DFT results

MS2 gives monoclinic chromium trichloride a calculated band gap of 3.0 eV. In experiments on it, the optical gap is 3.1 eV (monoclinic layered, optical transmission).

evGW0 gives Li2PbGeS4 (I-42m) (on the r2SCAN structure) a calculated band gap of 3.6 eV. In experiments on Li2PbGeS4 (I-42m), the band gap is 2.41 eV (tetragonal).

HSE06 predicts that orthorhombic LaScO3 (Pnma) (on the r2SCAN structure) has a calculated band gap of 5.8 eV. As measured, it has a band gap of 6.0 eV (onset of optical conductivity).

r2SCANh gives α-aluminium oxide (based on the r2SCAN crystal structure) a calculated band gap of 8.1 eV. Experimentally, it has a band gap of 8.8 eV (α, direct).

r2SCAN0 gives cubic barium nickel tungstate (Ba$_{2}$NiWO$_{6}$) (Fm$\bar{3}$m, No. 225) a calculated band gap of 5.7 eV. Experimentally, Ba2NiWO6 (Fm-3m) has a band gap of 3.2 eV (powder, UV-visible diffuse reflectance).

HSE06 predicts that hexagonal lithium iodate has a calculated band gap of 5.4 eV. Experiment gives it a band gap of 4.0 eV (298 K).

G₀W₀@r2SCAN predicts that monoclinic Li$_{6}$Rb$_{5}$B$_{11}$O$_{22}$ (C2, No. 5) (based on the r2SCAN crystal structure) has a calculated band gap of 7.8 eV.

r2SCAN+U, with Gd³⁺ and U = 5 eV gives Gd(NO3)(OH)2 (P21) (on the r2SCAN+rVV10 structure) a calculated band gap of 4.1 eV.